Simulation summary

Q: What does PBE+D3(BJ) give for ZrSn4S10 (zirconium tin sulfide) (P-3m1, no. 164) (biaxial ε_∥ = +1.6%, (0001) plane)?
A: The lattice constant a is 3.719 Å, the lattice constant c is 28.53 Å, the density is 4.308 g/cm³, the mean distance to the nearest neighbour is 2.592 Å, the shortest distance from Zr to its first shell of neighbours is 2.575 Å and the longest distance from Zr to its first shell of neighbours is 2.575 Å.

Q: What does r²SCAN give for CsBaI3 (cesium barium iodide) (Pnma, no. 62) (ε_[001] = -2.25%, uniaxial)?
A: The lattice constant a is 9.382 Å, the lattice constant b is 5.374 Å, the lattice constant c is 19.95 Å, the density is 4.297 g/cm³, the mean distance to the nearest neighbour is 3.532 Å and the shortest distance from Ba to its first shell of neighbours is 3.407 Å.
Experiment gives CsBaI3 (phase not stated) a density of 4.8 g/cm³ (single crystal, Eu-doped).

Q: What does GGA-PBEsol give for CuGaCr2Se6 (copper gallium chromium selenide) (R3, no. 146)?
A: The lattice constant a is 6.354 Å, the lattice constant c is 16.54 Å, the density is 6.125 g/cm³, the mean distance to the nearest neighbour is 2.412 Å, the shortest distance from Cr to its first shell of neighbours is 2.426 Å and the longest distance from Cr to its first shell of neighbours is 2.515 Å.

Task: estimate the GGA-PBE result for argutite (GeO2).
Answer: lattice constant a 4.485 Å, lattice constant c 2.905 Å, density 5.945 g/cm³ and mean distance to the nearest neighbour 1.899 Å
Measurements on it find a = 4.39, c = 2.86 Å (rutile) and a density of 6.26 g/cm³ (rutile, X-ray).

Q: What does GGA-PBEsol give for a two-dimensional structure of Sn3S4Se2?
A: The lattice constant a is 3.700 Å, the lattice constant b is 19.20 Å, the mean distance to the nearest neighbour is 2.600 Å and the height between the outermost atoms is 3.110 Å.

Task: estimate the GGA-PBEsol result for Fe3Co4Pt intermetallic (Cmmm, no. 65) (ε_[001] = -2.4%, uniaxial).
Answer: lattice constant a 6.298 Å, lattice constant b 7.736 Å, lattice constant c 3.794 Å, density 10.75 g/cm³, mean distance to the nearest neighbour 2.428 Å and shortest distance from Pt to its first shell of neighbours 2.494 Å

Task: estimate the GGA-PBE result for GeSiCSn (P3m1) (-2.4% uniaxial strain along [11-20]).
Answer: lattice constant a 3.748 Å, lattice constant c 6.259 Å, density 5.129 g/cm³, mean distance to the nearest neighbour 2.110 Å, shortest distance from C to its first shell of neighbours 1.916 Å and longest distance from C to its first shell of neighbours 1.916 Å

Task: estimate the rev-vdW-DF2 result for FeNbTe4 (iron niobium telluride) (Pm, no. 6) (biaxial ε_∥ = -3%, (001) plane).
Answer: lattice constant a 6.046 Å, lattice constant b 3.529 Å, lattice constant c 13.36 Å, density 7.680 g/cm³, mean distance to the nearest neighbour 2.637 Å and shortest distance from Fe to its first shell of neighbours 2.456 Å

Task: estimate the r²SCAN result for AlB2-type ThNi2.
Answer: lattice constant a 4.075 Å, lattice constant c 3.778 Å, density 10.68 g/cm³ and mean distance to the nearest neighbour 2.574 Å
In the lab, it shows a = 3.95, c = 3.83 Å (AlB2 type, X-ray diffraction).

Q: What does GGA-PBE give for CoPd5Tl2B2 (P4/mbm)?
A: The lattice constant a is 10.04 Å and the lattice constant c is 2.984 Å.

Task: estimate the GGA-PBEsol result for BaPbSn2O6 (barium lead tin oxide) (Amm2, no. 38) (biaxial ε_∥ = -0.5%, (001) plane).
Answer: lattice constant a 8.158 Å, lattice constant b 5.769 Å, lattice constant c 5.855 Å, density 8.170 g/cm³, mean distance to the nearest neighbour 2.158 Å and shortest distance from O to its first shell of neighbours 2.036 Å

Task: estimate the GGA-PBE result for ordered Cd0.4Hg0.2Zn0.4S (Cm, no. 8) (ε_[010] = -0.5%, uniaxial).
Answer: lattice constant a 13.42 Å, lattice constant b 4.017 Å, lattice constant c 9.980 Å, density 5.047 g/cm³, mean distance to the nearest neighbour 2.441 Å and shortest distance from Zn to its first shell of neighbours 2.352 Å

Q: What does PBE+U give for Ba3Os2MnO9 (P3m1)?
A: The lattice constant a is 5.795 Å and the lattice constant c is 7.100 Å.

Q: What does GGA-PBE give for ordered In0.5Ga0.5P0.5As0.5 (R3m, no. 160) (biaxial ε_∥ = +1%, (0001) plane)?
A: The lattice constant a is 4.182 Å, the lattice constant c is 20.18 Å, the density is 4.732 g/cm³, the mean distance to the nearest neighbour is 2.470 Å, the shortest distance from Ga to its first shell of neighbours is 2.384 Å and the longest distance from Ga to its first shell of neighbours is 2.541 Å.

Q: What does GGA-PBEsol give for Ta5TiC6 (tantalum titanium carbide) (C2/m, no. 12) (biaxial ε_∥ = +1.2%, (001) plane)?
A: The lattice constant a is 13.79 Å, the lattice constant b is 3.167 Å, the lattice constant c is 6.217 Å, the density is 12.90 g/cm³, the mean distance to the nearest neighbour is 2.209 Å and the shortest distance from Ti to its first shell of neighbours is 2.205 Å.

Q: What does GGA-PBEsol give for ZrTiO4 (I-4m2)?
A: The lattice constant a is 3.887 Å, the lattice constant c is 10.14 Å, the density is 4.400 g/cm³ and the mean distance to the nearest neighbour is 1.980 Å.
Measurements on ZrTiO4 (orthorhombic, Pbcn) find a density of 5.15 g/cm³ (theoretical density from unit cell).

Task: estimate the GGA-PBEsol result for SrTiO3 (strontium titanium oxide) (P4mm, no. 99) (pressurized to 10 GPa).
Answer: lattice constant a 3.833 Å, lattice constant c 3.833 Å, density 5.409 g/cm³, mean distance to the nearest neighbour 2.075 Å, longest distance from Sr to its first shell of neighbours 2.712 Å and change in volume -4.867 %
In experiments on SrTiO3 (cubic, Pm-3m) at ambient pressure, the density is 5.116 g/cm³ (single crystal, 293 K).

Q: What does GGA-PBE give for ScFe6Ge6 (P6/mmm) (no spin)?
A: The lattice constant a is 5.059 Å, the lattice constant c is 7.832 Å, the density is 7.803 g/cm³ and the mean distance to the nearest neighbour is 2.463 Å.
When ScFe6Ge6 (P6/mmm) is measured, a = 5.043, c = 8.043 Å (2 K, powder neutron diffraction).

Q: What does GGA-PBE give for CoNiGeSi (Pmn2_1, no. 31) (ε_[100] = -0.75%, uniaxial)?
A: The lattice constant a is 3.228 Å, the lattice constant b is 5.336 Å, the lattice constant c is 5.890 Å, the density is 7.147 g/cm³, the mean distance to the nearest neighbour is 2.308 Å and the shortest distance from Si to its first shell of neighbours is 2.261 Å.

Q: What does GGA-PBEsol give for CoPtSi2 (cobalt platinum silicide) (Pmc2_1, no. 26) (biaxial ε_∥ = +2.25%, (001) plane)?
A: The lattice constant a is 3.449 Å, the lattice constant b is 6.039 Å, the lattice constant c is 5.191 Å, the density is 9.528 g/cm³, the mean distance to the nearest neighbour is 2.314 Å and the shortest distance from Si to its first shell of neighbours is 2.284 Å.

Task: estimate the GGA-PBE result for ordered In1.5Al0.5O3 (R3, no. 146) (biaxial ε_∥ = +1.6%, (0001) plane).
Answer: lattice constant a 5.478 Å, lattice constant c 14.07 Å, density 6.367 g/cm³, mean distance to the nearest neighbour 2.033 Å, shortest distance from O to its first shell of neighbours 1.952 Å and longest distance from O to its first shell of neighbours 2.325 Å

Task: estimate the GGA-PBEsol result for Cs2LiScCl6 (cesium lithium scandium chloride) (R-3m, no. 166) (biaxial ε_∥ = +3.6%, (10-10) plane).
Answer: lattice constant a 7.161 Å, lattice constant c 36.85 Å, density 3.143 g/cm³, mean distance to the nearest neighbour 2.704 Å, shortest distance from Sc to its first shell of neighbours 2.474 Å and longest distance from Sc to its first shell of neighbours 2.494 Å
In experiments on unstrained Cs2LiScCl6 (12L, R-3m), a = 7.3, c = 36.01 Å (powder X-ray diffraction).

Task: estimate the GGA-PBE result for ordered Mg1.5Zn1.5P2 (P-43m, no. 215).
Answer: lattice constant a 5.841 Å, density 3.274 g/cm³ and mean distance to the nearest neighbour 2.518 Å

Task: estimate the GGA-PBE result for ZnIn2SiO6 (R-3, no. 148) (biaxial ε_∥ = +2%, (0001) plane).
Answer: lattice constant a 5.442 Å, lattice constant c 13.05 Å, density 6.238 g/cm³, mean distance to the nearest neighbour 1.932 Å, shortest distance from In to its first shell of neighbours 2.136 Å and longest distance from In to its first shell of neighbours 2.136 Å

Task: estimate the GGA-PBE result for ordered Ta0.5Nb0.5As0.5P0.5 (Imm2, no. 44) (pressurized to 7.5 GPa).
Answer: lattice constant a 3.352 Å, lattice constant b 3.386 Å, lattice constant c 11.41 Å, density 9.742 g/cm³, mean distance to the nearest neighbour 2.533 Å and shortest distance from P to its first shell of neighbours 2.504 Å

Task: estimate the PBE+U result for Cs2FeCoF6 (P-3m1).
Answer: lattice constant a 6.456 Å and lattice constant c 5.311 Å

Q: What does GGA-PBEsol give for In3Ga2AlAsN5 (P3m1, no. 156) (pressurized to 2 GPa)?
A: The lattice constant a is 3.429 Å, the lattice constant c is 34.76 Å, the density is 6.153 g/cm³, the mean distance to the nearest neighbour is 2.041 Å, the shortest distance from Al to its first shell of neighbours is 1.835 Å and the longest distance from Al to its first shell of neighbours is 2.043 Å.

Q: What does rev-vdW-DF2 give for ordered SnSi1.5Ge0.5C2 (R3m, no. 160) (pressurized to 6 GPa)?
A: The lattice constant a is 3.143 Å, the lattice constant c is 48.93 Å, the density is 5.263 g/cm³, the mean distance to the nearest neighbour is 2.000 Å, the shortest distance from Sn to its first shell of neighbours is 2.060 Å and the longest distance from Sn to its first shell of neighbours is 2.251 Å.

Task: estimate the GGA-PBE result for Ni2Ge (nickel germanide) (P6_3/mmc, no. 194) (biaxial ε_∥ = -1%, (0001) plane).
Answer: lattice constant a 3.988 Å, lattice constant c 5.130 Å, density 8.932 g/cm³, mean distance to the nearest neighbour 2.390 Å, shortest distance from Ni to its first shell of neighbours 2.302 Å and longest distance from Ni to its first shell of neighbours 2.635 Å
Experimentally, unstrained Ni2Ge (NiAs type, P63/mmc) has a = 3.96 Å.

Q: What does r²SCAN give for BaFe2TiO6 (R3)?
A: The lattice constant a is 5.342 Å, the lattice constant c is 14.30 Å, the density is 5.538 g/cm³, the mean distance to the nearest neighbour is 2.012 Å, the shortest distance from O to its first shell of neighbours is 1.923 Å and the longest distance from O to its first shell of neighbours is 2.194 Å.

Q: What does GGA-PBE give for Mn2Rh3C4 (manganese rhodium carbide) (P6_3/mmc, no. 194)?
A: The lattice constant a is 3.156 Å and the lattice constant c is 20.49 Å.

Task: estimate the GGA-PBEsol result for ferberite (FeWO4) (P2/c, no. 13) (spin-unpolarized).
Answer: lattice constant a 4.356 Å, lattice constant b 5.511 Å, lattice constant c 4.897 Å, density 8.579 g/cm³ and mean distance to the nearest neighbour 1.900 Å
Measurements on FeWO4 (P2/c) find a = 4.742, b = 5.722, c = 4.971 Å (synchrotron powder XRD, on the paper's own axes). Measurements on FeWO4 (ferberite, P2/c) find a density of 7.55 g/cm³ (from X-ray cell).